formula & space group & case & functional & remark & result & measured \\
\hline
Ti₃O₅ (trititanium pentoxide) & C2/m, monoclinic & evaluated at temperature T = 300 K & r2SCAN+U & - & lattice heat conductivity 9.0 W m-1 K-1; lattice contribution to thermal conductivity in the isotopically pure limit 9.1 W m-1 K-1; phonon thermal conductivity for a grain size of 100 nm 6.4 W m-1 K-1; lattice thermal diffusivity 3.2 mm²/s; ρc_v 2.78 MJ/(m³ K); heat-capacity-weighted mean anharmonic linewidth relative to frequency (%) 2.0 & - \\
LaBiO₃ & R3̄, rhombohedral & - & r2SCAN & - & static ε_r 26 & - \\
BaMgMnTe₃ & Cmcm, orthorhombic & - & r2SCAN+rVV10 & - & high-frequency edge of the phonon DOS 243 cm^-1; highest zone-centre LO frequency 243 cm^-1; centroid of the phonon DOS 112 cm^-1; Debye temperature Θ_D based on the mean phonon frequency ⟨ω⟩ 215 K; largest phonon DOS gap 7 cm^-1; zero-point energy 20.9 meV atom⁻¹ & - \\
K2TeOF4 & Cmcm & - & r2SCAN & has imaginary modes & maximum imaginary frequency in the phonon spectrum (given as negative) -73 cm^-1; high-frequency edge of the phonon DOS 878 cm^-1; highest zone-centre LO frequency 878 cm^-1 & - \\
Ti₂RuPdSb₂ & I4̄2d, tetragonal & - & r2SCAN & - & maximum longitudinal piezoelectric stress coefficient 1.21 C/m²; piezoelectric coefficient d_33 maximized over crystal orientation 9.8 pC/N; highest shear-mode piezoelectric charge coefficient 19.5 pC/N; hydrostatic d coefficient magnitude 0.0 pC/N; maximum longitudinal piezoelectric voltage coefficient 35.7 mV m/N; (k_t²)_max 2.4 % & - \\
Ca₂Rh₅B₄ & Fmmm, orthorhombic & - & r2SCAN & - & relative volume increase due to zero-point motion 0.61 % of volume; V(300 K) 13.76 Å^3/atom; ρ(300 K) 7.00 g/cm³; static bulk modulus 169 GPa; bulk modulus B at 0 K 165 GPa; bulk modulus B at 300 K 162 GPa & volume 13.54 Å³/atom (diffraction) \\
Ba₃Sb₂P & P6̄2m, hexagonal & - & HSE06+SOC & - & relaxation-time-normalized electrical conductivity of the undoped crystal at 300 K 1.3e-05 ×10¹⁸ per Ω m s; relaxation-time-normalized electrical conductivity of the undoped crystal at 600 K 0.016 ×10¹⁸ per Ω m s; relaxation-time-normalized electrical conductivity of the undoped crystal at 900 K 0.23 ×10¹⁸ per Ω m s & - \\
Rb₂MnSe₂ & Ibam, orthorhombic & - & HSE06 & - & electronic part of the relative permittivity (ε_el) 3.79; refractive index n 1.95; birefringence Δn 0.155; electronic zero-frequency reflectivity R(0) 0.103; electronic part of the polarisability (α_el) 18.5 Å³ per formula unit & - \\
NdTeCl & P4/nmm, tetragonal & - & r2SCAN+rVV10 and r2SCAN & - & average ħω_LO 23 meV & - \\
Sr₂ScAlO₅ & Ima2, orthorhombic & evaluated at temperature T = 600 K & r2SCAN & - & lattice thermal conductivity along the a axis within a single 100 nm grain 1.5 W m-1 K-1; b-axis κ_ph within one 100 nm crystallite 1.6 W m-1 K-1; phonon thermal conductivity in the c direction inside one 100 nm grain 2.1 W m-1 K-1 & - \\
Bi₂NiMnO₆ (bismuth nickel manganese oxide) & C2/c, monoclinic & - & r2SCAN+U & - & local magnetic moment on Ni 1.67 Bohr magnetons; local magnetic moment on Mn 2.73 Bohr magnetons & - \\
Y₃O₃S & R3̄, rhombohedral & hole carriers & HSE06+SOC & - & maximum power factor per unit relaxation time (PF/τ) at 300 K 21 ×10¹⁰ W/(m K² s); maximum power factor per unit relaxation time (PF/τ) at 600 K 25 ×10¹⁰ W/(m K² s); maximum power factor per unit relaxation time (PF/τ) at 900 K 26 ×10¹⁰ W/(m K² s) & - \\